Computed values

hexagonal Mn3Ge in P63/mmc (+1.5% uniaxial strain along [0001], other dimensions held) was studied in MS-PBEl, where its density of states N(E) averaged over approximately E<sub>F</sub> ± 0.2 eV equals 0.709 states/eV per atom, its spin polarization near the Fermi level equals -17.67 % and its highest spin magnetic moment among all atomic sites equals 3.334 μB. When unstrained Mn3Ge (hexagonal, breathing kagome, P63/mmc) is measured, the ordered moment is 2.2 μB (for Mn, 10 K, polarized neutron diffraction).

CS<sub>2</sub> in P6<sub>3</sub>/mmc, hexagonal (1.5 GPa) was studied in r2SCAN+D4, where its density of states N(E) averaged over approximately E<sub>F</sub> ± 0.2 eV equals 0.583 states/eV per atom.

Zr2Si in I4/mmm was studied in GGA-PBEsol, where its density of states N(E) averaged over approximately E<sub>F</sub> ± 0.2 eV equals 0.563 states/eV per atom and its ΔE (vs. I4/mcm phase) equals 84.71 meV per atom.

CaPdCuGa2 in I-4m2 was studied in SCAN, where its density of states N(E) averaged over approximately E<sub>F</sub> ± 0.2 eV equals 0.411 states/eV per atom.

Within GGA-PBEsol, Rb<sub>2</sub>N<sub>2</sub>F in C2/m, monoclinic ([001]–[010] shear strain: +2.4%) is found to have a density of states N(E) averaged over approximately E<sub>F</sub> ± 0.2 eV of 0.477 states/eV per atom, an E(ε) − E(0) of 0.480 meV per atom and a shear stress of 0.303 GPa.

Within r²SCAN, Ti<sub>4</sub>N<sub>5</sub> in I4/m, tetragonal ([110]–[001] shear strain: +5.4%) is found to have a density of states N(E) averaged over approximately E<sub>F</sub> ± 0.2 eV of 0.232 states/eV per atom, an E(ε) − E(0) of 15.85 meV per atom and a shear stress of 9.178 GPa.

Within LDA, PbZn4S5 in I4/mmm is found to have a density of states N(E) averaged over approximately E<sub>F</sub> ± 0.2 eV of 0.131 states/eV per atom.

Within AM05, La<sub>2</sub>Ni<sub>3</sub>MnSi<sub>4</sub> in P-4m2, tetragonal (keeping the La<sub>2</sub>Ni<sub>3</sub>MnGe<sub>4</sub> lattice) is found to have a density of states N(E) averaged over approximately E<sub>F</sub> ± 0.2 eV of 0.621 states/eV per atom and a highest spin magnetic moment among all atomic sites of 2.919 μB.

Ta2RuPt in Cmmm was studied in r2SCAN-L, where its density of states N(E) averaged over approximately E<sub>F</sub> ± 0.2 eV equals 0.537 states/eV per atom.

Ag2Cu5 in I4/mmm (started as I4/mmm) was studied in GGA-PBEsol, where its density of states N(E) averaged over approximately E<sub>F</sub> ± 0.2 eV equals 0.297 states/eV per atom.

UAu<sub>2</sub>Si<sub>2</sub> in P4/nmm, tetragonal was studied in rVV10 (remark: not the ground state), where its density of states N(E) averaged over approximately E<sub>F</sub> ± 0.2 eV equals 1.148 states/eV per atom, its spin polarization near the Fermi level equals 72.15 % and its highest spin magnetic moment among all atomic sites equals 2.325 μB. As measured, UAu2Si2 (tetragonal ThCr2Si2 type, I4/mmm) has an ordered moment of 0.9 μB (single crystal, for U, 2 K, single-crystal neutron diffraction with bulk magnetization).

ZnSnS in Cmcm, orthorhombic (1 GPa) was studied in OFR2, where its density of states N(E) averaged over approximately E<sub>F</sub> ± 0.2 eV equals 0.253 states/eV per atom.

VRh in Cmmm, orthorhombic (-2.25% strain applied along the [010] axis) was studied in revTPSS, where its density of states N(E) averaged over approximately E<sub>F</sub> ± 0.2 eV equals 0.769 states/eV per atom and its average electron speed at the Fermi level equals 2.743 10⁵ m/s.

B19 TiPt was studied in HSE, where its density of states N(E) averaged over approximately E<sub>F</sub> ± 0.2 eV equals 0.575 states/eV per atom and its average electron speed at the Fermi level equals 6.211 10⁵ m/s.

Ca<sub>2</sub>LiIn<sub>3</sub>Al<sub>4</sub> in P-4m2, tetragonal was studied in r2SCAN+rVV10 (remark: doubtful), where its density of states N(E) averaged over approximately E<sub>F</sub> ± 0.2 eV equals 0.196 states/eV per atom.

Within HSE, SnZn<sub>4</sub>SSe<sub>4</sub> in R3m, rhombohedral is found to have a density of states N(E) averaged over approximately E<sub>F</sub> ± 0.2 eV of 0.104 states/eV per atom.

layered perovskite Sr2RuO4 in I4/mmm (at 10 GPa) was studied in MS1, where its density of states N(E) averaged over approximately E<sub>F</sub> ± 0.2 eV equals 0.454 states/eV per atom.

Zr<sub>2</sub>NiGa<sub>3</sub> in R-3m, rhombohedral (keeping the Zr<sub>2</sub>AuGa<sub>3</sub> lattice) was studied in GGA-PBEsol, where its density of states N(E) averaged over approximately E<sub>F</sub> ± 0.2 eV equals 0.943 states/eV per atom.

Within vdW-DF-cx, MgGa in C2/m (+1.6% uniaxial strain along [001]) is found to have a density of states N(E) averaged over approximately E<sub>F</sub> ± 0.2 eV of 0.393 states/eV per atom and an average electron speed at the Fermi level of 10.27 10⁵ m/s.

Within MS0, Hf<sub>4</sub>Ru<sub>3</sub>Co in Pmmm, orthorhombic (-1% equibiaxial strain in (001)) is found to have a density of states N(E) averaged over approximately E<sub>F</sub> ± 0.2 eV of 0.368 states/eV per atom, a spin polarization near the Fermi level of 41.00 % and a highest spin magnetic moment among all atomic sites of 1.478 μB.

Within LAK, WPd<sub>7</sub> in I4/mmm, tetragonal is found to have a density of states N(E) averaged over approximately E<sub>F</sub> ± 0.2 eV of 0.729 states/eV per atom.

MoN in Pnma, orthorhombic was studied in LDA, where its density of states N(E) averaged over approximately E<sub>F</sub> ± 0.2 eV equals 0.397 states/eV per atom.

Within WC, Co3AgCu2Au2 in R3m is found to have a density of states N(E) averaged over approximately E<sub>F</sub> ± 0.2 eV of 1.033 states/eV per atom, a spin polarization near the Fermi level of -68.96 % and a highest spin magnetic moment among all atomic sites of 1.853 μB.

Within BEEF-vdW, MoS<sub>2</sub> in P6<sub>3</sub>mc, hexagonal is found to have a density of states N(E) averaged over approximately E<sub>F</sub> ± 0.2 eV of 0.492 states/eV per atom.

Ti<sub>3</sub>Sn in Pmmn, orthorhombic was studied in vdW-DF2, where its density of states N(E) averaged over approximately E<sub>F</sub> ± 0.2 eV equals 1.159 states/eV per atom.

Within v2-sregTM, Ni<sub>5</sub>GaP in P4/mmm, tetragonal (-1% equibiaxial strain in (100)) is found to have a density of states N(E) averaged over approximately E<sub>F</sub> ± 0.2 eV of 0.177 states/eV per atom.

Within GGA-PBEsol, CoNi<sub>3</sub>Si<sub>4</sub> in R3, rhombohedral ((11-20) plane strained biaxially by +3%, remaining dimensions unchanged) is found to have a density of states N(E) averaged over approximately E<sub>F</sub> ± 0.2 eV of 0.347 states/eV per atom, an E(ε) − E(0) of 27.28 meV per atom and an average in-plane normal stress (+ tensile, − compressive) of 12.23 GPa.

Within rev-vdW-DF2, BaNbP2 in R-3m is found to have a density of states N(E) averaged over approximately E<sub>F</sub> ± 0.2 eV of 0.653 states/eV per atom and an average electron speed at the Fermi level of 3.488 10⁵ m/s.

Within LDA, Hf<sub>2</sub>S<sub>2</sub>SeTe in Cm, monoclinic (2 GPa) is found to have a density of states N(E) averaged over approximately E<sub>F</sub> ± 0.2 eV of 0.100 states/eV per atom.

Within r2SCAN-L, HfTa<sub>2</sub>SiC<sub>4</sub> in P3m1, trigonal is found to have a density of states N(E) averaged over approximately E<sub>F</sub> ± 0.2 eV of 0.540 states/eV per atom.

DyPtPb in F-43m, cubic (keeping the DyAuPb lattice) was studied in LDA, where its density of states N(E) averaged over approximately E<sub>F</sub> ± 0.2 eV equals 5.966 states/eV per atom, its average electron speed at the Fermi level equals 0.524 10⁵ m/s, its spin polarization near the Fermi level equals -83.13 % and its highest spin magnetic moment among all atomic sites equals 4.751 μB.

Within PBEsol+SOC, CoPd5 in R32 (-2% biaxial strain in the (0001) plane) is found to have a density of states N(E) averaged over approximately E<sub>F</sub> ± 0.2 eV of 1.331 states/eV per atom, a highest spin magnetic moment among all atomic sites of 2.137 μB and a magnitude of the largest atomic orbital magnetic moment of 0.112 μB.